Compound, Symmetry, Case, experiment, Functional, Remark, Result
BAl4As3Sb2, R3m, -, -, PET-OMat-S (machine-learned potential), without LO-TO splitting, highest zone-center phonon frequency 593 cm⁻¹
NbTaCN, P3m1, "biaxial ε_∥ = -3.6%, (10-10) plane", -, revPBE, -, volume 13.6 Å³ per atom
murashkoite (FeP), -, "biaxial ε_∥ = -1%, (010) plane", -, PBE, doubtful, density of states within about 0.2 eV of the Fermi level 0.283 states/eV per atom; energy relative to the unstrained cell 3.171 meV/atom
Sb4S3Te3, Immm, external pressure of 4 GPa, -, LDA, -, longest distance from Sb to its first shell of neighbours 3.138 Å; change in volume -6.231 %
V2O5 (vanadium oxide), I4/mmm, -, V2O5 (Pmmn): band gap 2.23 eV, PBE, -, calculated band gap 0.00 eV
rock-salt CaSe, Fm-3m, "+1.5% uniaxial strain along [110], other dimensions held", -, PBE, -, mean distance to the nearest neighbour 2.981 Å; shortest distance from Se to its first shell of neighbours 2.981 Å; longest distance from Se to its first shell of neighbours 3.004 Å
HTaO3, R-3, -, -, PBE, -, calculated smallest direct gap 3.066 eV
27R-SiC, -, -, "SiC (3C, F-43m): smallest direct gap 6.0 eV (298 K)", HSE06, -, calculated smallest direct gap 4.238 eV
β-PbO2, -, -, volume 13.87 Å³/atom (diffraction), MACE-MPA-0 (machine-learned potential), -, volume 14.9 Å³ per atom
HgAsSe2, R-3m, -, -, PET-OMat-S (machine-learned potential), -, bulk modulus 52 GPa
GaP (gallium phosphide), R-3m, "biaxial ε_∥ = -0.5%, (11-20) plane", "unstrained GaP (zinc blende, F-43m): highest zone-centre phonon 367 cm⁻¹ (Raman spectroscopy)", PBEsol, without LO-TO splitting, highest zone-center phonon frequency 464 cm⁻¹
KBeSb (potassium beryllium antimonide), P6_3mc, -, -, PET-OMat-S (machine-learned potential), without LO-TO splitting, highest zone-center phonon frequency 481 cm⁻¹
Mn-Co-Ni compound Mn2CoNi, P4/mmm, -, -, SevenNet-l3i5 (machine-learned potential), -, formation energy -0.02 eV per atom
spinel Ga2CdO4, Fd-3m, -, "band gap 3.5 eV (powder, diffuse reflectance)", r2SCAN, -, calculated band gap 2.09 eV
GaAl3N4 (gallium aluminum nitride), P-43m, "biaxial ε_∥ = -0.8%, (001) plane", -, PET-OMat-S (machine-learned potential), -, "energy relative to the unstrained cell 1.234 meV/atom; mean in-plane stress, positive in tension -2.314 GPa"
CuLaOS, P4/nmm, "ε_[110] = -1.5%, uniaxial", -, PBEsol, without LO-TO splitting, highest zone-center phonon frequency 480 cm⁻¹